DFT results

silver bismuth sulfide [#166] / PW91 / atomic volume 22.5 Å³ per atom; vs experiment: AgBiS2 (P-3m1): volume = 22.79 Å³/atom (diffraction)
W2Mo2S5Se3 [P3m1], +1.5% biaxial strain in the (0001) plane / PBE+D3(BJ) / atomic volume 18.7 Å³ per atom
TaVO5 [P2/m] / SevenNet-l3i5+D3(BJ) (machine-learned potential) / atomic volume 12.8 Å³ per atom; vs experiment: TaVO5 (Pnma): volume = 16.19 Å³/atom (diffraction)
InBP2 [#160] / LDA / atomic volume 17.6 Å³ per atom
SnGe6SeTe6 [#8], [100] axis strained uniaxially by +1.5% / PBE / atomic volume 28.5 Å³ per atom
TiVC2 [#166] / GFN1-xTB (tight binding) / atomic volume 9.1 Å³ per atom
Pt2Ni2GeSi3 [#6] / PBE / atomic volume 14.2 Å³ per atom
KTaS3 [#161] / r2SCAN / atomic volume 23.2 Å³ per atom
sodium oxide [#224] / PBEsol / atomic volume 20.8 Å³ per atom; vs experiment: Na2O (Fm-3m): volume = 14.25 Å³/atom (diffraction)
Be3GaPBi2 [#187] / PET-MAD-S 1.6 (machine-learned potential) / atomic volume 20.3 Å³ per atom
GeSc2Se2Te2 [#166] / LDA / atomic volume 27.0 Å³ per atom
C15 LaMg2 [#227] / rSCAN / atomic volume 28.2 Å³ per atom; vs experiment: volume = 28.27 Å³/atom (diffraction)
MgCuP [#62] / PET-MAD-S 1.6 (machine-learned potential) / atomic volume 14.7 Å³ per atom
PbSnAs2 [#160], under an applied pressure of 4 GPa / LDA / atomic volume 29.4 Å³ per atom
TiNb3Ru4 [#123], biaxially strained by -3.6% in the (001) plane / SevenNet-0 (machine-learned potential) / atomic volume 15.7 Å³ per atom
strontium zirconate [#99] / r2SCAN / atomic volume 14.3 Å³ per atom; vs experiment: SrZrO3 (Pnma): volume = 13.79 Å³/atom (diffraction)